First-principles data

Crystal, Symmetry, Case, Functional, Result, experiment
La2CBr2, P-3m1, compare: mixture, DFT-PBEsol, GGA-PBEsol atomic volume 28.42 Å³/atom; PBEsol formation energy -1.147 eV atom⁻¹, -
V4C2N, No. 91, compare: mixture, DFT-PBEsol, GGA-PBEsol atomic volume 9.66 Å³/atom; PBEsol formation energy -0.814 eV atom⁻¹, -
CsPbAsO4, Pnma, compare: structure, DFT-PBEsol, GGA-PBEsol atomic volume 18.79 Å³/atom; PBEsol formation energy -1.517 eV atom⁻¹, -
MgBe2H6, No. 72, compare: mixture, DFT-PBEsol, GGA-PBEsol atomic volume 8.95 Å³/atom; PBEsol formation energy -0.085 eV atom⁻¹, -
Mg2Cu2ZnSi, No. 63, compare: mixture, DFT-PBEsol, GGA-PBEsol atomic volume 14.41 Å³/atom; PBEsol formation energy -0.211 eV atom⁻¹, -
SrAlO(BO3), No. 19, compare: mixture, DFT-PBEsol, GGA-PBEsol atomic volume 11.25 Å³/atom; PBEsol formation energy -2.926 eV atom⁻¹, -
cotunnite-type ZrO2, Pnma, compare: structure, DFT-PBEsol, GGA-PBEsol atomic volume 9.94 Å³/atom; PBEsol formation energy -3.454 eV atom⁻¹, "ZrO2 (P21/c): volume = 11.70 Å³/atom (diffraction), formation enthalpy = -1101 kJ/mol (at 298.15 K)"
Hg2TiI6, P-1, compare: mixture, DFT-PBEsol, GGA-PBEsol atomic volume 35.67 Å³/atom; PBEsol formation energy -0.458 eV atom⁻¹, -
Y2Pt3Si, No. 2, compare: mixture, DFT-PBEsol, GGA-PBEsol atomic volume 18.73 Å³/atom; PBEsol formation energy -1.190 eV atom⁻¹, -
Rb2Sc2SnSe5, No. 11, compare: mixture, DFT-PBEsol, GGA-PBEsol atomic volume 30.44 Å³/atom; PBEsol formation energy -1.347 eV atom⁻¹, -
CuNiO(PO4), No. 12, compare: mixture, DFT-PBEsol, GGA-PBEsol atomic volume 11.11 Å³/atom; PBEsol formation energy -1.348 eV atom⁻¹; PBEsol max. site moment 0.82 μ_B, -
YPtSb, No. 216, compare: elements, DFT-PBEsol, GGA-PBEsol atomic volume 23.20 Å³/atom; PBEsol formation energy -1.234 eV atom⁻¹, volume = 23.05 Å³/atom (diffraction)